DFT results

the hafnium zirconium titanium oxide HfZr<sub>2</sub>TiO<sub>8</sub> (space group C222) (under biaxial strain of -3% in the (010) plane) was studied in GGA-PBEsol, where its lowest optical phonon at the zone centre (negative if imaginary) equals -49.53 cm⁻¹, its mean electronic relative permittivity equals 4.815 and its long-wavelength refractive index (mean over directions) equals 2.194.
Within rev-vdW-DF2, the iron nickel selenide FeNiSe (space group P-3m1) is found to have a density of 6.901 g/cm³, a mean distance to the nearest neighbour of 2.402 Å, a lattice constant a of 3.926 Å, a lattice constant c of 6.977 Å and a mean distance from the Se site to its 7 nearest neighbours of 2.597 Å.
Ni<sub>2</sub>In<sub>3</sub> intermetallic (space group P-3m1) was studied in SCAN, where its density of states within about 0.2 eV of the Fermi level equals 0.307 states/eV per atom.
the tungsten telluride WTe<sub>2</sub> (space group P-6m2) (under biaxial strain of -1% in the (0001) plane) was studied in TASK, where its theoretical smallest direct gap equals 1.290 eV.
Within GAM, KRuBi2O6 (space group R3) (-3.6% biaxial strain in the (0001) plane) (remark: doubtful) is found to have a volume of 16.7 Å³ per atom.
Within GGA-PBEsol, Pb2MnWO6 (space group C2/m) (spins parallel) is found to have a volume of 12.9 Å³ per atom.
Lu<sub>2</sub>WMo intermetallic (space group P4mm) (under biaxial strain of -2% in the (100) plane) was studied in PET-MAD-S 1.6 (machine-learned potential), where its volume equals 20.7 Å³ per atom.
Within GGA-PBEsol, Ga<sub>2</sub>SiSe (space group I-42d) (+3% [100]/[001] shear strain) is found to have an onset of strong absorption (10 per μm) of 1.667 eV, a reflectance at 589 nm of 43.93 %, a refractive index at 589 nm of 4.223, an extinction coefficient at 589 nm of 1.687, a refractive index at 193 nm of 1.018 and an extinction coefficient at 193 nm of 2.463.
Within r²SCAN, Ba<sub>3</sub>Mg<sub>3</sub>In<sub>2</sub>Ga intermetallic (space group P-62m) is found to have a density of 4.421 g/cm³, a mean distance to the nearest neighbour of 3.266 Å, a lattice constant a of 8.208 Å, a lattice constant c of 5.049 Å and a mean distance from the Ba site to its 11 nearest neighbours of 3.716 Å.
Within rev-vdW-DF2, the vanadium oxide V<sub>2</sub>O<sub>5</sub> (space group P-1) (remark: doubtful) is found to have a hole mass (harmonic mean over directions) of 2.895 m_e.
As measured, UAs (Fm-3m) has a volume of 23.96 Å³/atom (diffraction). UAs (space group Pm-3m) was studied in GGA-PBEsol, where its volume equals 20.5 Å³ per atom.
the cesium gold manganese telluride CsAuMnTe<sub>2</sub> (space group Cmme) (ferromagnetic alignment) was studied in DFT-LDA, where its magnetic moment equals 0.99 μB per atom.
Within r2SCAN+D3(BJ), Sr2Al2Te5 (space group P-3m1) is found to have a hole mass (harmonic mean over directions) of 0.535 m_e.
NpAlGa intermetallic (space group P3m1) was studied in HISS (remark: doubtful: it includes the strain energy of another functional's geometry), where its energy relative to the P6/mmm order with 20% unlike pairs equals -15.63 meV/atom.
Within GGA-PBEsol, AuSbSe (space group C2/m) (at p = 4 GPa) is found to have a volume of 22.9 Å³ per atom.
Pt<sub>4</sub>Ag<sub>2</sub>InGa intermetallic (space group P4/mmm) was studied in GGA-PBEsol, where its volume equals 15.8 Å³ per atom.
monoclinic C4H12AuN2O6 (space group C2/c, No. 15) was studied in vdW-DF-C09, where its formation energy equals -0.65 eV per atom.
Within r²SCAN, Bi2Si3O9 (space group P63/m) is found to have a volume of 13.8 Å³ per atom.
In experiments on UAsSe (P4/nmm), the saturation moment per atom is 0.43 μB (4.2 K, spontaneous moment from easy-axis magnetisation). UAsSe (space group P4/nmm) was studied in r2SCAN+SOC, where its magnetic moment equals 0.79 μB per atom.
Within r²SCAN, Li2MgNi3H9 (space group P-3m1) (+1.5% biaxial strain in the (0001) plane) is found to have a strain normal to the (0001) plane of -1.153 %.
In the lab, C18H16N2O4 (P-1) shows a = 5.741, b = 8.219, c = 8.838 Å (single crystal, 293 K, single-crystal X-ray diffraction, on the paper's own axes). Within HSE06+D3, C<sub>18</sub>H<sub>16</sub>N<sub>2</sub>O<sub>4</sub> (space group P-1) (under biaxial strain of -2% in the (100) plane) is found to have a lattice constant a of 5.851 Å, a lattice constant b of 7.816 Å, a lattice constant c of 8.590 Å, a density of 1.438 g/cm³, a mean distance to the nearest neighbour of 1.121 Å and a shortest distance from C to its first shell of neighbours of 1.081 Å.
SnSb3 (space group Pmm2) was studied in r²SCAN, where its formation energy equals 0.03 eV per atom.
Within r²SCAN, CdGa<sub>4</sub>As<sub>4</sub>Se (space group R3m) is found to have a lattice constant a of 4.043 Å, a lattice constant c of 50.44 Å, a density of 5.371 g/cm³ and a mean distance to the nearest neighbour of 2.470 Å.
Within HSE, VMo3 (space group Fm-3m) (at 7.5 GPa) is found to have a theoretical band gap of 0.00 eV.
the calcium titanium bromide CaTiBr<sub>5</sub> (space group C2/c) was studied in GGA-PBEsol, where its largest spin moment on one atom equals 0.865 μB.
Measurements on C4H12Si (Pnma) find a = 13.131, b = 8.198, c = 6.329 Å (single crystal, 100 K, single-crystal X-ray diffraction, on the paper's own axes). Within HSE06+D3, C<sub>4</sub>H<sub>12</sub>Si (space group Pnma) is found to have a lattice constant a of 12.80 Å, a lattice constant b of 7.990 Å, a lattice constant c of 6.190 Å, a density of 0.925 g/cm³, a mean distance to the nearest neighbour of 1.138 Å and a shortest distance from C to its first shell of neighbours of 1.092 Å.
Within GGA-PBEsol, the titanium niobium antimonide TiNbSb (space group I4/mmm) is found to have a theoretical band gap of 0.00 eV.
Within DFT-LDA, Ir<sub>6</sub>CoNi intermetallic (space group C2/m) (120° spiral spin structure) is found to have a density of states within about 0.4 eV of the Fermi level of 1.189 states/eV per atom and a largest spin moment on one atom of 0.029 μB.
TiSn3S7Se (space group R3m) was studied in MVS (remark: doubtful), where its hole mass (harmonic mean over directions) equals 0.996 m_e.
NbMn<sub>8</sub>Ni<sub>3</sub> intermetallic (space group P3m1) was studied in r²SCAN (remark: doubtful), where its lowest optical phonon at the zone centre (negative if imaginary) equals -49.32 cm⁻¹.
Within DFT-LDA, the lead aluminum tantalum oxide Pb<sub>2</sub>AlTaO<sub>6</sub> (space group P4/mmm) is found to have a volume of 11.8 Å³ per atom.
Ba3MgTa2O9 (space group P-3m1) was studied in DFT-LDA (remark: doubtful: it includes the strain energy of another functional's geometry), where its formation energy equals -3.44 eV per atom.